Calculated properties

When KNa4I5 (R-3m) is calculated with LDA, the effective mass of electrons is 0.26 m_e. We ran OFR2 on ZnSc$_2$ (I4/mmm, No. 139) (constrained to the Hf$_2$Zn lattice) and found that its density of electronic states g(E) within roughly 0.2 eV on either side of the Fermi level is 1.295 states/eV per atom and its Fermi-surface average of v$_F$ is 1.944 10⁵ m/s. We ran GLLB-SC on Al2S3 (C2/m) and found that its calculated direct band gap is 4.295 eV. When Al2S3 (P61) is measured, the band gap is 4.1 eV. When Zr$_2$N$_2$Te (P6$_3$/mmc, No. 194) (under 15 GPa pressure) is calculated with HSE06 (remark: without LO-TO splitting), the highest-frequency Γ mode without LO–TO splitting is 668 cm⁻¹. We ran DD-RSH-CAM+SOC on Mg2CdHgSe4 (Pm) and found that its calculated direct band gap is 2.176 eV. When Hf$_2$SeS (Imma, No. 74) is calculated with HSE06, the lowest zone-center optical phonon frequency (negative if imaginary) is -43.45 cm⁻¹. We ran r2SCAN on PbSnCd$_2$PAs$_3$ (P1, No. 1) and found that its compression modulus is 54 GPa. When cubic boron nitride (+3.6% strain applied along the [001] axis) is calculated with r2SCAN (remark: without LO-TO splitting), the highest-frequency Γ mode without LO–TO splitting is 1020 cm⁻¹. In experiments on unstrained BN (zinc blende, F-43m), the highest zone-centre phonon is 1055 cm⁻¹ (UV Raman). We ran rVV10 on InSbSeTe$_2$ (C2/m, No. 12) (+3% uniaxial deformation along [010], cell otherwise fixed) (remark: doubtful: the gap is so narrow that the bands may be crossed or inverted) and found that its calculated VBM–CBM gap is 0.02 eV. We ran PET-MAD-S 1.6 (machine-learned potential) on Sc2ZrN2 (R-3m) (remark: without LO-TO splitting) and found that its highest-frequency Γ mode without LO–TO splitting is 477 cm⁻¹. When PtRuW$_2$ (P4/mmm, No. 123) is calculated with PET-MAD-S 1.6 (machine-learned potential), the G$_{VRH}$ is 150.6 GPa, the Hill-averaged Young's modulus is 386.3 GPa, the second-order elastic constant C$_{11}$ is 428.3 GPa, the second-order elastic constant C$_{12}$ is 268.2 GPa, the second-order elastic constant C$_{13}$ is 193.0 GPa and the second-order elastic constant C$_{33}$ is 498.1 GPa. When CdLiCsTe$_2$ (I$\bar{4}$m2, No. 119) is calculated with PBEsol+D3(BJ), the V/N is 30.3 Å3/atom. We ran HSEsol on AlIrRuHf (F$\bar{4}$3m, No. 216) and found that its calculated direct band gap is 0.704 eV and its directional harmonic mean hole mass ⟨1/m$_h$*⟩⁻¹ is 0.133 m_e. When MgTiF$_6$ (magnesium hexafluorotitanate) (Fm$\bar{3}$m, No. 225) is calculated with PBEsol, the ε$_s$ is 6.3. We ran PBEsol on AlAgTe$_2$O$_8$ (C2/m, No. 12) and found that its G$_{VRH}$ is 19.67 GPa, its Hill-averaged Young's modulus is 49.68 GPa, its Voigt-Reuss-Hill Poisson ratio ν$_{VRH}$ is 0.263, its polycrystalline longitudinal elastic wave velocity v$_l$ is 3.509 km/s and its S-wave velocity of the polycrystalline material is 1.990 km/s. When CdCu$_2$SiSe$_2$Te$_2$ (C2, No. 5) is calculated with SevenNet-0+D3(BJ) (machine-learned potential), the compression modulus is 57 GPa.